Simulation summary

- scheelite-type YVO4, at 1.5 GPa: HSE06 atomic volume 11.6 Å³/atom [experiment: YVO4 (I41/amd) at ambient pressure: volume 13.28 Å³/atom (diffraction)]
- potassium barium iridium oxide K2BaIrO4 in I-4m2, tetragonal, biaxially strained by +1% in the (001) plane: HSE06 atomic volume 18.0 Å³/atom